## Ba₄Ge₃S₉Cl₂ (P6₃)
HSE06+D3 results
theoretical direct gap E_g^dir: 3.87 eV
measured: band gap 2.91 eV (hexagonal)

## InAlP₂ (I4̄2d)
BEEF-vdW results
theoretical direct gap E_g^dir: 1.76 eV
measured: Al0.5In0.5P (alloy, F-43m): smallest direct gap 2.69 eV (film, 5 K)

## marcasite iron ditelluride (Pnnm), geometry optimized with r2SCAN
hybrid DFT (HSE06) results
theoretical direct gap E_g^dir: 1.47 eV

## KTP-type RTP
B3LYP results
theoretical direct gap E_g^dir: 5.10 eV
measured: optical gap 3.22 eV (along c, polarized transmission)

## NaSmP₂S₆ (P2₁/c)
r²SCAN+D3 results
remark: 4f levels left out
theoretical direct gap E_g^dir: 3.22 eV

## GdScS3 (Pnma)
HSE06+D3 results
theoretical direct gap E_g^dir: 2.84 eV
measured: band gap 2.1 eV (optical band gap)

## CsSnI₃ (caesium tin iodide) (Pnma), structure relaxed with r2SCAN+rVV10
PBEsol-1/2 results
remark: it relaxed far from the starting structure
theoretical direct gap E_g^dir: 1.81 eV

## EuMg2Sb2 (P-3m1), on the r2SCAN+rVV10 structure
HISS results
theoretical direct gap E_g^dir: 2.18 eV

## Na₂Ti₂As₂O (I4/mmm)
B3LYP results
theoretical direct gap E_g^dir: 0.97 eV

## ZrI3 (Pmmn)
B3LYP results
remark: it relaxed far from the starting structure
theoretical direct gap E_g^dir: 1.77 eV

## EuVO₄ (europium(III) vanadate) (I4₁/amd), geometry optimized with r2SCAN
LC-ωPBE results
theoretical direct gap E_g^dir: 8.82 eV

## half-Heusler ZrCoSb
hybrid DFT (HSE06) results
theoretical direct gap E_g^dir: 2.54 eV